{"formula": "CoMnO₃", "sg": "R3̄", "case": "biaxial ε_∥ = -0.8%, (0001) plane", "xc": "MACE-MPA-0 (machine-learned potential)", "remark": "not the ground state", "energy relative to the unstrained structure [meV per atom]": 1.267, "mean in-plane stress σ_∥ (positive = tensile) [GPa]": -2.460}
{"formula": "InAl₅N₆", "sg": "Cm", "case": "(100) in-plane biaxial strain of +2.4%, no out-of-plane cell relaxation", "xc": "r2SCAN", "electron band mass [m₀]": 0.27}
{"formula": "GaSbSeTe2", "sg": "Imm2", "case": "+1.5% uniaxial strain along [001], other dimensions held", "xc": "PBEsol", "energy relative to the unstrained structure [meV per atom]": 1.655, "uniaxial stress (tension positive) [GPa]": 1.382}
{"formula": "WMoS4", "case": "sheet, on the lattice of WMoSe4", "xc": "r2SCAN", "remark": "without LO-TO splitting", "highest-frequency Γ mode without LO–TO splitting [cm^-1]": 434}
{"formula": "Pb₃SnS₄", "sg": "P4/mmm", "case": "biaxial ε_∥ = +1.6%, (110) plane", "xc": "optB88-vdW", "energy relative to the unstrained structure [meV per atom]": 5.529, "mean in-plane stress σ_∥ (positive = tensile) [GPa]": 2.128}
{"formula": "CPH₆F", "case": "2D sheet", "xc": "PBE+D2", "directionally averaged hole effective mass (harmonic mean) [m₀]": 3.092}
{"formula": "ZrSi₃O₈", "sg": "P4̄m2", "xc": "r2SCAN", "computed band gap [eV]": 5.21}
{"formula": "TaVSi₄", "sg": "C222", "xc": "PET-OMat-S (machine-learned potential)", "incompressibility [GPa]": 178}
{"formula": "L21 FeCo₂Ge", "xc": "r2SCAN", "total magnetic moment per atom [Bohr magnetons per atom]": 1.50, "experiment": "saturation moment per atom 1.498 μB (polycrystal, saturation magnetization)"}
{"formula": "TaNbO₅", "sg": "P2/m", "case": "biaxial ε_∥ = +1.5%, (001) plane", "xc": "PBEsol", "directionally averaged hole effective mass (harmonic mean) [m₀]": 2.043, "energy relative to the unstrained structure [meV per atom]": 7.187, "mean in-plane stress σ_∥ (positive = tensile) [GPa]": 5.856}
{"formula": "Pb3S2Se", "sg": "P-3m1", "xc": "PBEsol", "ΔE_f [eV per atom]": -0.55}
{"formula": "Pt₂In₃Ga", "sg": "P4̄m2", "case": "under uniaxial strain of +2% in the [100] direction", "xc": "PBE", "V/N [Å³/atom]": 21.5}